crystal & symmetry & functional & average volume per atom [Å^3/atom] & experiment \\
\hline
Ba$_2$MgRh$_4$Sn$_3$ & No. 115 & r2SCAN meta-GGA & 23.0 & - \\
Ba$_2$CrUO$_6$ & No. 225 & r2SCAN+U & 14.4 & - \\
ScAu$_4$Al$_3$ & No. 166 & r2SCAN meta-GGA & 17.1 & - \\
SrFeOSe & No. 62 & r2SCAN meta-GGA & 20.9 & - \\
Ba$_4$Bi$_3$O$_{11}$ & No. 38 & r2SCAN meta-GGA & 18.3 & - \\
Pt$_4$Ag & No. 166 & r2SCAN meta-GGA & 15.6 & - \\
C$_6$H$_6$NO$_5$P & No. 43 & r2SCAN+rVV10 & 9.5 & volume 9.93 Å³/atom (295 K, diffraction) \\
RbLi2PaBr8 & C2/m & r2SCAN+rVV10 & 37.0 & - \\
Ho$_5$Au$_2$Bi & No. 140 & r2SCAN meta-GGA & 26.3 & - \\
LaCu$_9$Sn$_4$ & No. 140 & r2SCAN meta-GGA & 16.3 & - \\
Cs3NdHo2Se6 & C2/m & r2SCAN+rVV10 & 32.4 & - \\
Sr$_2$Pt$_2$Sn$_3$ & No. 12 & r2SCAN meta-GGA & 25.1 & - \\